Calculations on Nb3VCN3 (Pmm2) (+2% uniaxial strain along [010]) with PBE yield an electronic density of states near the Fermi level (within about 0.2 eV) of 0.571 states/eV per atom, an elastic strain energy of 6.794 meV per atom and a uniaxial tensile stress (negative in compression) of 10.51 GPa. With WC, we obtain for WMoO6 (Pmm2) a formation enthalpy of -2.08 eV/atom. Calculations on SnGe₃ (#160) (-1% uniaxial strain along [11-20]) with PBEsol yield a cell volume per atom of 25.6 Å^3/atom. Calculations on rock-salt titanium nitride (+2% biaxial strain in the (110) plane, other dimensions held) with MEAM (force field) yield an elastic strain energy of 17.36 meV per atom and an average in-plane stress (tensile positive) of 13.87 GPa. With PBE+U, we obtain for Mn₉Cr₃Gd₂As₇ (#174) a formation enthalpy of -0.32 eV/atom. With PBEsol, we obtain for zinc indium telluride (#82) (at 3 GPa) a reciprocal of the direction-averaged inverse hole effective mass of 0.153 mₑ. Calculations on Ta₂ZrC₃ (#15) with vdW-DF-cx yield a cell volume per atom of 11.6 Å^3/atom. With HSE06+D3(BJ), we obtain for Al₂InP₂As (#156) a calculated VBM–CBM gap of 2.07 eV. Calculations on Al₃CuNi (#156) (at 2.5 GPa) with rSCAN yield an electronic density of states near the Fermi level (within about 0.2 eV) of 0.186 states/eV per atom. With Stillinger-Weber (force field), we obtain for Cd₂Hg₂SeSTe₂ (#25) (+0.5% biaxial strain in the (001) plane) an elastic strain energy of 0.287 meV per atom and an average in-plane stress (tensile positive) of 0.303 GPa. With PBEsol, we obtain for MnFeNi6 (P4/mmm) a lattice constant a of 3.500 Å, a c of 7.007 Å, a volumetric mass density of 8.955 g cm⁻³ and a mean nearest-neighbour distance of 2.461 Å. Calculations on AgPt₃ (#65) (-1.5% uniaxial strain along [001]) with PBE+SOC yield a calculated VBM–CBM gap of 0.00 eV. With PBEsol, we obtain for Ba2BiTaO6 (R-3) a CBM effective mass of 0.47 mₑ. When RhIn (Pm-3m) is measured, the volume is 16.32 Å³/atom (diffraction). With PBEsol, we obtain for B2 RhIn a cell volume per atom of 16.2 Å^3/atom. Calculations on Ni₂Pt₂GeSi₃ (#6) (-1.6% biaxial strain in the (001) plane) with PBEsol yield a largest Pt–ligand distance in the first coordination shell of 2.957 Å and an out-of-plane strain normal to (001) of 1.817 %. Calculations on a freestanding sheet of SnHfS₂Se₂ (-3% uniaxial strain in its plane, at right angles to a shortest lattice vector) with PBEsol yield an elastic strain energy of 6.184 meV per atom and an in-plane uniaxial stress (+ tensile, − compressive) of -1.411 N/m. With EAM (force field), we obtain for AgNi (#166) a C44 of 33.44 GPa, a Poisson's ratio (Voigt–Reuss–Hill average) of 0.367, a longitudinal wave velocity of the polycrystalline aggregate of 4.309 km s⁻¹, an isotropic aggregate V_S of 1.974 km s⁻¹ and a Debye characteristic temperature from elastic data of 271.2 K. Calculations on zirconium diselenide (#164) with PBE+D3(BJ) (remark: doubtful) yield a cell volume per atom of 24.4 Å^3/atom. When WTe2 (1T' monolayer, Pmn21) is measured, the band gap is 0.06 eV (monolayer, film, ARPES). Calculations on WTe2 (R3m) with HSE06@PBE yield a calculated VBM–CBM gap of 1.25 eV. With PBEsol, we obtain for FeMn₃Si₄ (#146) (+3% shear strain between [1-100] and [11-20]) a calculated VBM–CBM gap of 0.00 eV. With PBE+U, we obtain for Ru₃Gd₂Si₅ (#72) a lattice constant a of 9.692 Å, a b-axis lattice constant of 12.16 Å and a c of 5.646 Å. Calculations on Ta₂AgLiO₆ (#146) (-2% biaxial strain in the (0001) plane) with MACE-MPA-0 (machine-learned potential) yield a cell volume per atom of 11.6 Å^3/atom. In the lab, unstrained MgTe2 (Pa-3) shows a volume of 28.89 Å³/atom (diffraction). With MACE-MPA-0 (machine-learned potential), we obtain for pyrite-type magnesium ditelluride (+1.5% biaxial strain in the (111) plane) a cell volume per atom of 30.5 Å^3/atom. Experiment gives GaN (F-43m) a C11 of 285 GPa (4.7 K, picosecond acoustics). Experiment gives GaN (F-43m) a Young's modulus of 293 GPa (film, Berkovich nanoindentation), a C12 of 149 GPa (film, 515 nm, 295 K, surface Brillouin scattering) and a C44 of 157.7 GPa (film, 515 nm, 295 K, surface Brillouin scattering). Experiment gives GaN (P63mc) a shear modulus of 123 GPa (isotropic average of measured elastic constants). With LDA, we obtain for zinc-blende GaN (F-43m) an arithmetic mean of the Voigt and Reuss shear moduli of 111.9 GPa, a Hill-averaged Young's modulus of 283.5 GPa, a C11 of 288.6 GPa, a C12 of 159.2 GPa and a C44 of 161.5 GPa.